PBEsol run on Co3Ni3Cu2 (Pmm2), +2% biaxial strain in the (100) plane (remark: doubtful) finished: E_strained − E_unstrained = 10.32 meV/atom
rev-vdW-DF2 run on CaYSbS (P4/mmm) finished: cell volume per atom = 26.9 Å^3/atom
r2SCAN run on TiO2 (titania) (P42/nmc), at a pressure of 6 GPa finished: ρ_calc = 4.662 g/cm³, average nearest-neighbor distance = 1.882 Å, minimum distance from Ti to any other atom = 1.882 Å [observed: TiO2 (rutile, P42/mnm) at ambient pressure: density 4.26 g/cm³ (specific gravity)]
r2SCAN run on RuFe6 (C2/m) finished: average DOS within approximately ±0.2 eV of the Fermi level = 0.674 states/eV per atom, DOS spin polarization near EF = -2.05 %, highest spin magnetic moment among all atomic sites = 2.691 μ_B
PBEsol run on LaCr2B6 (Immm) (remark: without LO-TO splitting) finished: highest Γ-point phonon frequency = 836 cm^-1
PBE run on Pb2AsTaO6 (Amm2), +2% [001] uniaxial strain finished: calculated Eg (direct) = 1.654 eV
optB88-vdW run on L12 TiZn3 finished: formation energy per atom = -0.22 eV/atom
PBEsol run on HgGeTe2, two-dimensional crystal (remark: doubtful) finished: workfunction = 5.01 eV
PBE+D3(BJ) run on WMoS4 (P-6m2), -2% biaxial strain in the (0001) plane finished: E_strained − E_unstrained = 13.39 meV/atom, mean biaxial stress (tension positive) = -6.238 GPa
PBEsol run on NaLiTa2O6 (Pmm2) finished: average electron effective mass = 0.46 mₑ
PET-OMAD-S (machine-learned potential) run on Pd2GeSi (Pmc21), -1.5% biaxial strain in the (001) plane finished: E_strained − E_unstrained = 3.888 meV/atom, mean biaxial stress (tension positive) = -2.813 GPa
PBE run on CdMnTe2 (R3m) (remark: not the ground state) finished: highest spin magnetic moment among all atomic sites = 4.199 μ_B, total-energy difference E − E_Pmn21 = -0.58 meV/atom
PBEsol run on LaGe (lanthanum monogermanide) (Pnma), cell parameters taken from LaSi finished: average DOS within approximately ±0.2 eV of the Fermi level = 0.820 states/eV per atom
PBEsol run on CdZnTi2O6 (R3) (remark: doubtful) finished: harmonic average of the effective mass of holes over crystal directions = 1.705 mₑ
LDA run on Pb3SO6 (Cmcm) finished: cell volume per atom = 17.0 Å^3/atom [observed: Pb3SO6 (P21/m): volume 16.23 Å³/atom (diffraction)]
PBE run on CaCuSi (P-62m) finished: ρ_calc = 3.905 g/cm³, average nearest-neighbor distance = 2.737 Å, cell length a = 6.695 Å, unit-cell edge length c = 4.329 Å, average Ca-site bond length (15 nearest neighbors) = 3.193 Å
RPBE run on SrCdO2 (R-3m) (remark: doubtful) finished: harmonic average of the effective mass of holes over crystal directions = 0.982 mₑ
LDA run on LaAlO3 (LAO) (R-3) finished: ρ_calc = 5.915 g/cm³, average nearest-neighbor distance = 1.982 Å, cell length a = 5.258 Å, unit-cell edge length c = 15.05 Å, average La-site bond length (6 nearest neighbors) = 2.426 Å [observed: LaAlO3 (perovskite, R-3c): density 6.532 g/cm³ (from unit-cell volume)]
PBE run on Ir (iridium), biaxial ε∥ = -0.75%, (111) plane finished: cell volume per atom = 14.3 Å^3/atom [observed: unstrained Ir (Fm-3m): volume 14.15 Å³/atom (diffraction)]
PBE+rVV10L run on ZrPtS4 (P2/m), biaxial ε∥ = -2%, (100) plane (remark: doubtful) finished: average electron effective mass = 0.41 mₑ
Tersoff (force field) run on ZnO (F-43m) (remark: without LO-TO splitting) finished: highest Γ-point phonon frequency = 661 cm^-1 [observed: ZnO (P63mc): highest zone-centre phonon 552 cm⁻¹ (the silent B1 mode, at 10 K, by inelastic neutron scattering, on a single crystal)]
PBE run on BaLuAl4Ge4 (P2/m) finished: cell volume per atom = 22.8 Å^3/atom
PBEsol run on ordered Mg0.5Cd0.5Te (I-42d) finished: cell length a = 6.457 Å, unit-cell edge length c = 12.95 Å, ρ_calc = 4.821 g/cm³, average nearest-neighbor distance = 2.792 Å, minimum first-shell coordination distance d_min of Te = 2.786 Å, longest Te bond length in the first coordination shell = 2.812 Å
r2SCAN run on Cd4Se2STe (Pmm2), +1.5% [100] uniaxial strain finished: cell volume per atom = 29.5 Å^3/atom
PBEsol run on AuCuIn2Sn4 (P-3m1), biaxial ε∥ = -0.8%, (10-10) plane finished: cell volume per atom = 24.2 Å^3/atom
PBEsol run on Cs2TiCl3Br3 (R3m), at 3 GPa finished: lowest optical-branch frequency at the BZ center (negative for an imaginary mode) = 58.04 cm^-1, average ε∞ = 4.522
PW91 run on Bi3SbSe6, two-dimensional crystal (remark: doubtful) finished: conduction band minimum below the vacuum level = 4.99 eV
PBE run on K2Ag2SeTe (P4mm), +0.8% [001] uniaxial strain finished: calculated Eg (direct) = 0.556 eV
PBE run on K4PbO4 (P-1), at a pressure of 1.5 GPa finished: cell volume per atom = 21.3 Å^3/atom [observed: K4PbO4 (P-1) at ambient pressure: volume 20.79 Å³/atom (diffraction)]
PET-MAD-S 1.6 (machine-learned potential) run on Al2NP (R3m), -1% [1-100] uniaxial strain finished: E_strained − E_unstrained = 0.748 meV/atom, uniaxial normal stress (compression negative) = -1.656 GPa
r2SCAN run on Ru4SbP (P4mm) finished: ρ_calc = 10.10 g/cm³, average nearest-neighbor distance = 2.368 Å, cell length a = 3.853 Å, unit-cell edge length c = 6.166 Å, average Sb-site bond length (9 nearest neighbors) = 2.717 Å
PBE+D3 run on ordered In0.5Al0.5N (P3m1), +1% equibiaxial strain in (0001), other strain components zero finished: E_strained − E_unstrained = 2.594 meV/atom, mean biaxial stress (tension positive) = 3.455 GPa